compound  symmetry  system  functional  remark  result  experiment
corundum-type Ga$_{2}$O$_{3}$  -  [0001] axis strained by +2%, remaining dimensions unchanged  DFT-PBEsol  -  average nearest-neighbor distance 1.942 angstrom; shortest Ga–neighbor distance in the first coordination shell 1.942 angstrom; longest Ga bond length in the first coordination shell 2.094 angstrom  -
GaInPAs  R3m  -  DFT (LDA)  without LO-TO splitting  top zone-centre optical mode 322 1/cm  -
NbTe$_{2}$  R3m  lattice fixed to that of MoTe$_{2}$  rev-vdW-DF2  -  average nearest-neighbor distance 2.786 angstrom; average Nb-site bond length (6 nearest neighbors) 2.786 angstrom  -
AlInN$_{2}$  P3m1  [0001] axis strained by +3%, remaining dimensions unchanged  DFT-PBEsol  -  average nearest-neighbor distance 1.995 angstrom; shortest N–neighbor distance in the first coordination shell 1.900 angstrom; longest N bond length in the first coordination shell 2.225 angstrom  -
SnTe  P6$_{3}$/mmc  starting prototype: wurtzite  MS2  doubtful: it includes the strain energy of another functional's geometry  energy difference ΔE vs. the rock salt (B1) structure 182.3 meV per atom  -
HfS$_{2}$  -  nanosheet  DFT-r2SCAN  -  ionization energy 6.73 eV  -
SnGeSeTe  R3m  -  r²SCAN+rVV10+SOC  doubtful  hole effective mass (harmonic mean over directions) 0.242 m_e  -
SnCs$_{2}$GeBr$_{3}$Cl$_{3}$  Pmmm  biaxially strained by +3% in the (001) plane  DFT-PBEsol  -  longest Cl bond length in the first coordination shell 2.821 angstrom; lattice strain perpendicular to the (001) planes -0.968 %  -
NbMnAs$_{2}$  P$\bar{3}$m1  biaxially strained by +2% in the (0001) plane  DFT (LDA)  -  magnetization M 0.55 μB per atom  -
ReZrSi  P$\bar{6}$2m  under 3 GPa  DFT-PBEsol  -  mean atomic volume 15.6 Å³ per atom  -
GaScYN$_{3}$  P3m1  -  DFT-PBEsol  -  electron effective mass m* 0.35 m_e  -
Cu$_{2}$Ni$_{3}$Co$_{2}$  R3m  biaxially strained by -1% in the (0001) plane  DFT-PBE  -  average DOS within approximately ±0.2 eV of the Fermi level 1.004 states/eV per atom; near-E$_{F}$ spin polarization -64.92 %; maximum spin magnetic moment on a single atom 1.765 μ_B; energy difference ΔE with respect to the unstrained lattice 2.835 meV per atom; direction-averaged in-plane stress σ$_{ip}$ (positive for tension) -4.232 GPa  -
InYN$_{2}$  P4/mmm  under 3 GPa  MS2  -  mean atomic volume 13.5 Å³ per atom  -
Se  P3$_{1}$21  -  DFT (LDA)  -  computed direct gap E$_{g}$,dir 0.237 eV  smallest direct gap 1.95 eV (at an unstated temperature)
EuGa4  I4/mmm  -  PET-OMat-S (machine-learned potential)  -  mean atomic volume 20.9 Å³ per atom  volume 20.94 Å³/atom (diffraction)
WVSe2Te2  P3m1  -  rev-vdW-DF2  -  mean atomic volume 22.8 Å³ per atom  -